Computed values

Formula, Symmetry, Case, Theory, Remark, Magnetization M [Bohr magnetons per atom], observed
FeCo2Pd, P2/m, -, GGA-PBEsol, -, 1.61, -
spinel cobalt orthosilicate, -, (001)-plane biaxial strain: +1%, GGA-PBE, -, 0.86, -
Li2MnSbO4, Pmn21, -, r²SCAN, -, 0.51, -
KNaNiF4, Fmm2, "-1.5% biaxial strain in (001), no Poisson relaxation", r²SCAN, -, 0.00, -
L10 NiCo, -, -, WC, -, 1.20, "NiCo (alloy, Fm-3m): saturation moment per atom 1.235 μB (magnetic induction)"
MnNi3Al2, P4/mmm, under uniaxial strain of -0.75% in the [100] direction, DFT-LDA, -, 0.69, -
MnPt6Ni5, P4/mmm, -, GGA-PBE, -, 0.78, -
Fe (iron), Fm-3m, -, GGA-PBEsol, doubtful, 0.45, Fe (Im-3m): saturation moment per atom 2.2 μB (bulk)
Fe2CoCu, Pmmm, -, WC, -, 1.54, -
Fe3CoPdNi, Amm2, "+1.5% uniaxial deformation along [001], cell otherwise fixed", GGA-PBEsol, -, 1.74, -
MnNiF4, Cmmm, -, PW91+U, -, 0.50, -
Cs3Mn8O17, C2/m, -, r²SCAN, -, 0.89, -